Calculated properties

Compound & Symmetry & Case & Method & Result & measured \\
\hline
Co3Cu4Pt & P3m1 & - & PBEsol & density of states N(E) averaged over approximately E_F ± 0.2 eV 0.646 states/eV per atom; spin polarization ratio near the Fermi energy -48.74 %; maximum local spin moment 1.640 Bohr magnetons & - \\
ordered GeTe₀.₇₅S₀.₂₅ & - & atomically thin sheet, strained +0.8% along both in-plane axes & PBE & total energy per atom referenced to zero strain 0.640 meV atom⁻¹; mean in-plane 2D stress (positive = tensile) 0.370 N/m & - \\
Hf-Mn-Sn compound HfMn₆Sn₆ & P6/mmm, #191 & FM state & PBE & a-axis length 5.395 Å; c-axis lattice parameter 8.963 Å; crystal density 8.971 g cm⁻³; average nearest-neighbor distance ⟨d_NN⟩ 2.740 Å & HfMn6Sn6 (P6/mmm): a = 5.449, c = 8.977 Å (300 K, neutron powder diffraction) \\
Mn-Hg-Sn compound Mn₂HgSn & Pmmm, #47 & (100)-plane biaxial strain: +1.5% & MACE-MPA-0 (machine-learned potential) & total energy per atom referenced to zero strain 1.740 meV atom⁻¹; average in-plane normal stress (+ tensile, − compressive) 1.034 GPa & - \\